ZrGa3 (I4/mmm): calculated and measured properties

Lattice constant c
- calculated, PBE: 9.174 Å
- calculated, PBEsol: 9.039 Å
- calculated, r2SCAN: 9.114 Å
- expt.: 8.729 Å (diffraction)

Lattice constant a
- calculated, PBEsol: 3.864 Å
- calculated, PBE: 3.917 Å
- calculated, r2SCAN: 3.882 Å
- expt.: 3.971 Å (diffraction)

Volume
- calculated, optB88-vdW: 17.9 Å³/atom
- calculated, LDA: 16.4 Å³/atom
- calculated, MACE-MPA-0 (machine-learned potential): 17.39 Å³/atom
- calculated, HSE06: 17.28 Å³/atom
- calculated, SCAN: 17.04 Å³/atom
- calculated, PBE: 17.61 Å³/atom
- calculated, PET-OMat-S (machine-learned potential): 17.65 Å³/atom
- calculated, SevenNet-0 (machine-learned potential): 17.62 Å³/atom
- calculated, PBEsol: 16.86 Å³/atom
- calculated, PET-MAD-S 1.6 (machine-learned potential): 17.16 Å³/atom
- calculated, r2SCAN: 17.19 Å³/atom
- calculated, SevenNet-l3i5 (machine-learned potential): 17.66 Å³/atom
- calculated, MS2: 16.91 Å³/atom
- calculated, OFR2: 16.87 Å³/atom
- expt.: 17.21 Å³/atom (diffraction)